When chalcopyrite CdSiP$_{2}$ is calculated with DFT (LDA), the calculated band gap is 1.2 eV. As measured, it has a band gap of 2.2 eV. When Ca4H7F [P-43m] is calculated with DFT-HSE06, the calculated band gap is 2.1 eV. We ran HLE17 on CaZnSi2N4 [I-4] and found that its calculated band gap is 3.3 eV. We ran DFT-HSE06 on MgBaPF [P4/nmm] and found that its calculated band gap is 2.5 eV. We ran M08-HX on Sr$_{3}$As$_{2}$ [P$\bar{3}$m1] and found that its calculated band gap is 2.9 eV. When RbO2Cl [Cmcm] is calculated with PBE0, the calculated band gap is 5.0 eV. When SnMgAs$_{2}$ [Pna2$_{1}$] (constrained to the MgGeAs$_{2}$ lattice) is calculated with DFT-HSE06, the calculated band gap is 1.8 eV. We ran HSEsol on PdYGe$_{2}$ [R$\bar{3}$m] and found that its calculated band gap is 0.0 eV. We ran DFT (LDA) on epsilon-Bi$_{2}$O$_{3}$ [Pccn] ((100)-plane biaxial strain: -1.5%) and found that its calculated band gap is 1.9 eV. In the lab, unstrained Bi2O3 (α, monoclinic, P21/c) shows a band gap of 2.8 eV. When NaCdIrH6 [F-43m] (on the lattice of NaMgIrH6) is calculated with DFT (LDA), the calculated band gap is 3.1 eV. When zinc-blende AlAs [F-43m] (+3.6% shear strain between [001] and [110]) is calculated with DFT-HSE06, the calculated band gap is 1.9 eV. When unstrained AlAs (zincblende, F-43m) is measured, the band gap is 2.13 eV (300 K, indirect). We ran DFT-r2SCAN on AlIn$_{3}$As$_{3}$Sb [Pmm2] and found that its calculated band gap is 0.2 eV. When Mn$_{2}$Pd$_{2}$Sr$_{2}$Si$_{3}$Ge [C2] is calculated with HISS, the calculated band gap is 0.0 eV. We ran PBE0 on AlAgSe$_{2}$ [P3m1] (uniaxially strained by +1.5% along [1$\bar{1}$00], zero transverse strain) and found that its calculated band gap is 2.5 eV. As measured, unstrained AlAgSe2 (chalcopyrite, I-42d) has a band gap of 2.55 eV. We ran TM on SnPb$_{2}$STe$_{2}$ [Imm2] and found that its calculated band gap is 0.0 eV. When HfGeO4 [Cmmm] (+2% biaxial strain in the (001) plane) is calculated with WC, the calculated band gap is 1.5 eV. We ran BEEF-vdW on CdB$_{2}$ [P6/mmm] (remark: doubtful: it relaxed to a cell whose proportions differ from the given one's by over 8%) and found that its calculated band gap is 0.0 eV. When AuK$_{5}$I$_{4}$ [C2/m] is calculated with DFT-PBEsol, the calculated band gap is 3.4 eV. When NiSc [R$\bar{3}$m] is calculated with revTPSS, the calculated band gap is 0.0 eV. We ran DFT-HSE06 on AlSc$_{3}$N$_{4}$ [I4/mmm] ((001)-plane biaxial strain: +1%) and found that its calculated band gap is 1.4 eV. When MgZn2O3 [I-4m2] (at 4 GPa) is calculated with DFT-r2SCAN, the calculated band gap is 2.0 eV. Measurements on MgZn2O3 (alloy, P63mc) find a band gap of 3.99 eV (film, optical transmission). When Zn$_{6}$S$_{5}$Se [R3m] is calculated with DFT-HSE06, the calculated band gap is 2.8 eV. When NbLaBa$_{2}$O$_{6}$ [R$\bar{3}$] ((0001)-plane biaxial strain: -1.6%) is calculated with HISS+SOC, the calculated band gap is 5.5 eV. When PdLaP [F$\bar{4}$3m] is calculated with B1WC, the calculated band gap is 1.3 eV. We ran DFT-HSE06 on BiAuCa$_{2}$ [Fm$\bar{3}$m] (remark: doubtful: the gap is so narrow that the bands may be crossed or inverted) and found that its calculated band gap is 0.1 eV. When Zn$_{7}$CdSe$_{2}$Te$_{6}$ [Pmm2] ((010)-plane biaxial strain: +0.8%) is calculated with GLLB-SC, the calculated band gap is 1.6 eV. When Y2SiS [C2/m] is calculated with optB88-vdW, the calculated band gap is 0.0 eV. We ran DFT-PBEsol on CsTlTiF6 [P312] (on the lattice of CsTlZrF6) and found that its calculated band gap is 4.2 eV. We ran DFT-r2SCAN on Ga$_{2}$MnS$_{2}$O$_{2}$ [C2] (remark: not the ground state) and found that its calculated band gap is 1.7 eV. When Al$_{4}$Cu [R$\bar{3}$m] is calculated with vdW-DF2, the calculated band gap is 0.0 eV. We ran DFT-HSE06 on BaPb2 [P-3m1] and found that its calculated band gap is 0.0 eV. We ran DFT-r2SCAN on Pt$_{2}$Cs$_{4}$S$_{2}$TeSe [Cm] (under 8 GPa pressure) and found that its calculated band gap is 1.3 eV.